[r2SCAN meta-GGA] monoclinic ScCo₃P₂ in C2/m, No. 12: cell volume per atom = 12.0 Å^3/atom
[r²SCAN+rVV10] orthorhombic Li₂HgSiSe₄ in Pmn2₁, No. 31: cell volume per atom = 23.7 Å^3/atom
[HSE06+D3] monoclinic Ag₂HgGeTe₂Se₂ in C2, No. 5: cell volume per atom = 27.5 Å^3/atom
[r²SCAN+rVV10] monoclinic ScTa₃O₉ in P2₁/m, No. 11: cell volume per atom = 11.6 Å^3/atom
[r2SCAN meta-GGA] monoclinic CoTi₄Se₈ in C2/m, No. 12: cell volume per atom = 20.4 Å^3/atom
[r2SCAN meta-GGA] orthorhombic Si₂Se in Pmmn, No. 59: cell volume per atom = 23.0 Å^3/atom
[r2SCAN meta-GGA] scheelite SrWO4 in I41/a: cell volume per atom = 14.7 Å^3/atom
[r2SCAN meta-GGA] hexagonal RaSi₄O₉ in P-6c2, No. 188: cell volume per atom = 12.5 Å^3/atom
[r2SCAN meta-GGA] tetragonal In₂SnTe in I-42d, No. 122: cell volume per atom = 36.5 Å^3/atom
[r²SCAN+rVV10] TiSnO4 in Cmmm: cell volume per atom = 11.2 Å^3/atom
[r2SCAN meta-GGA] monoclinic LiCu₂F₅ in C2/c, No. 15: cell volume per atom = 10.8 Å^3/atom
[r2SCAN meta-GGA] rhombohedral Y₄AlSe₂ in R-3m, No. 166: cell volume per atom = 26.5 Å^3/atom
[DFT-LDA] hexagonal Y₃SiN₂ in P6₃/mmc, No. 194: cell volume per atom = 16.7 Å^3/atom
[r2SCAN meta-GGA] orthorhombic La₅IrSb₂ in Pnma, No. 62: cell volume per atom = 31.6 Å^3/atom
[r2SCAN meta-GGA] cubic TiFeBe₂ in Fm-3m, No. 225: cell volume per atom = 10.9 Å^3/atom
[r²SCAN+U] triclinic WMo₇(P₂O₇)₈ in P-1, No. 2: cell volume per atom = 13.0 Å^3/atom
[r2SCAN meta-GGA] cubic CaAu in Pm-3m, No. 221: cell volume per atom = 23.4 Å^3/atom
[r²SCAN+rVV10] RbBiS2 in R-3m: cell volume per atom = 28.3 Å^3/atom
[r2SCAN meta-GGA] triclinic Ga₇Ta₈ReF₄₈ in P1, No. 1: cell volume per atom = 17.1 Å^3/atom
[r2SCAN meta-GGA] hcp Al in P63/mmc: cell volume per atom = 16.0 Å^3/atom [measured: Al (Fm-3m): volume = 16.60 Å³/atom (diffraction)]
[r2SCAN meta-GGA] Sr3Cu2Ge3 in Cmcm: cell volume per atom = 24.6 Å^3/atom
[r2SCAN meta-GGA] ScPd5P in P4/mmm: cell volume per atom = 15.3 Å^3/atom
[r²SCAN+rVV10] Ag2SnSe3 in Cc: cell volume per atom = 26.7 Å^3/atom
[r²SCAN+rVV10] tetragonal CdInAlS₄ in I-4, No. 82: cell volume per atom = 24.2 Å^3/atom